First-principles data

With HSE06@PBE, we obtain for Mg2NCl (R-3m) a calculated band gap of 3.74 eV. Calculations on fluorine (R-3m, #166) with HSE06+D3 yield a density of 1.953 g/cm³. In experiments on F2 (solid), the density is 1.9 g/cm³. Calculations on CsHBr2 (I4/mcm, #140) with WC yield a bulk modulus of 12 GPa. Calculations on Al2CrMo3C2 (P3m1, #156) with SevenNet-0 (machine-learned potential) yield a bulk modulus of 165 GPa. With MACE-MPA-0 (machine-learned potential), we obtain for CuSb2PtO6 (R3) (remark: without LO-TO splitting) a highest zone-center phonon of 577 cm-1. Calculations on Ga3AlMg4Ba4 (I4mm, #107) (uniaxial strain ε = -0.75% along [110]) with DFT-r2SCAN yield a mean transverse strain of 0.272 %. Calculations on Zn2Cd3Se3Te2 (R3m, #160) (external pressure of 1 GPa) with DFT-r2SCAN yield a volume of 22.9 Å³/atom. With DFT-PBEsol, we obtain for Al2InScN4 (C2/m, #12) (remark: without LO-TO splitting) a highest zone-center phonon of 652 cm-1. With PBEsol+DMFT, we obtain for Ag6Au2Mn (P-1, #2) (uniaxial strain ε = -1% along [100]) a largest lasting moment of a d shell in the paramagnet of 3.825 μB and a largest instantaneous moment of a d shell of 3.901 μB. With BEEF-vdW, we obtain for MgCu2Cl4 (Aem2, #39) (remark: doubtful: this method may have relaxed the cell to another structure than the given one) a volume of 24.6 Å³/atom. Calculations on WPd8 (I4/mmm) with WC yield a density of states within about 0.2 eV of the Fermi level of 0.779 states/eV per atom. Calculations on YInMn2O7 (Imma) with DFT-r2SCAN yield an electron effective mass of 1.37 m_e. With DFT (LDA), we obtain for SnIn2F4 (I4/mmm, #139) a volume of 17.0 Å³/atom. Calculations on Ga2Al2ScN5 (C2, #5) with DFT-HSE06 yield a density of 4.434 g/cm³, a mean distance to the nearest neighbour of 1.936 Å, a lattice constant a of 4.516 Å, a lattice constant b of 22.65 Å, a lattice constant c of 4.516 Å and a β of the conventional cell of 90.03 °. Calculations on monoclinic barium bismuthate (C2/m, #12) (+3% equibiaxial strain in (001)) with PET-OMAD-S (machine-learned potential) yield a volume of 16.9 Å³/atom. Measurements on unstrained BaBiO3 (C2/m) find a volume of 16.42 Å³/atom (diffraction). Calculations on CdPb5Se3Te3 (P3m1, #156) (-4.5% equibiaxial strain in (11-20)) with DFT-PBEsol (remark: doubtful: two programs disagree under PBEsol) yield an energy relative to the unstrained cell of 34.35 meV/atom. Calculations on Co4PdPt (Cm) (on the lattice of Co4PdNi) with DFT-HSE06 yield a calculated band gap of 0.00 eV. With DFT-HSE06, we obtain for Ni9FeTi2 (P4/mmm, #123) a calculated band gap of 0.00 eV. With DFT-PBEsol, we obtain for aluminium selenide (Pna21, #33) a volume of 21.5 Å³/atom. Experimentally, Al2Se3 (Cc) has a volume of 24.63 Å³/atom (diffraction). Calculations on manganese monoxide (Cm, #8) (external pressure of 4 GPa) with DFT-r2SCAN yield a lattice constant a of 5.496 Å, a lattice constant b of 3.369 Å, a lattice constant c of 8.330 Å, a density of 4.731 g/cm³, a mean distance to the nearest neighbour of 2.007 Å and a shortest distance from O to its first shell of neighbours of 2.004 Å. In the lab, MnO (manganosite, periclase group, Fm-3m) at ambient pressure shows a density of 5.365 g/cm³. Calculations on NiCo2W (P4/mmm, #123) (uniaxial strain ε = +2.4% along [001]) with DFT (LDA) yield a mean Fermi velocity of 2.396 10⁵ m/s. With DFT-r2SCAN, we obtain for Ga5ZnRu4 (P4/mmm, #123) a bulk modulus of 183 GPa. Calculations on Pd6AgAl2 (Fmmm) with DFT-PBEsol (remark: without LO-TO splitting) yield a highest zone-center phonon of 292 cm-1. With PBEsol+D3, we obtain for chalcopyrite copper gallium disulfide (uniaxial strain ε = -2% along [110]) a hole mass (harmonic mean over directions) of 0.377 m_e. Experimentally, unstrained CuGaS2 (chalcopyrite, I-42d) has a hole mass of 0.69 m_e. Calculations on ReFe3Gd4Si4 (I-42m, #121) with PET-OMat-S (machine-learned potential) yield a volume of 18.9 Å³/atom. With DFT-PBEsol, we obtain for Ta7Cu6 (R-3m) (+1% biaxial strain in the (0001) plane) a density of states within about 0.4 eV of the Fermi level of 0.776 states/eV per atom, an energy relative to the unstrained cell of 3.113 meV/atom and a mean in-plane stress, positive in tension of 3.594 GPa. Calculations on Pt6CaB2 (P6/mmm, #191) (external pressure of 3 GPa) with r2SCAN+SOC yield a volume of 16.0 Å³/atom. Calculations on PbRhIrSc3 (I4/mmm, #139) (I4/mmm ordering, 80% unlike pairs) with PET-OMat-S (machine-learned potential) yield a volume of 19.7 Å³/atom. With DFT-r2SCAN, we obtain for Ga3AlPt4Mg2 (Fmm2, #42) a formation energy of -0.79 eV/atom. With DFT-HSE06, we obtain for K2PbI4 (Imma) a calculated band gap of 1.83 eV. With DFT (LDA), we obtain for AlAg2NaCl6 (R3, #146) a hole mass (harmonic mean over directions) of 2.712 m_e. With TASK, we obtain for C2H12N12O4 (C2/c, #15) (external pressure of 3 GPa) an electron effective mass of 7.90 m_e.